Computed values

r2SCAN gives Zn5Co (P-62m) a volume of 13.1 Å³/atom.

r2SCAN gives Ga5Co3Mg2 (C2/c) a volume of 14.5 Å³/atom.

r2SCAN predicts that Sc3MgNi8 (R3m) has a volume of 13.2 Å³/atom.

r2SCAN predicts that Ga3IrSc8 (P6_3mc) has a volume of 20.5 Å³/atom.

r2SCAN gives Ag3Ca5 (I4/mcm) a volume of 29.6 Å³/atom. In the lab, Ag3Ca5 (I4/mcm) shows a volume of 30.32 Å³/atom (diffraction).

r²SCAN+U gives MoV2K3O8 (P-3m1) a volume of 15.1 Å³/atom.

r2SCAN gives In5Co2Nb4 (P2/m) a volume of 18.6 Å³/atom.

r2SCAN gives lanthanum rhodate (LaRhO3) (Imma) a volume of 12.5 Å³/atom. Measurements on LaRhO3 (Pnma) find a volume of 12.43 Å³/atom (294 K, diffraction).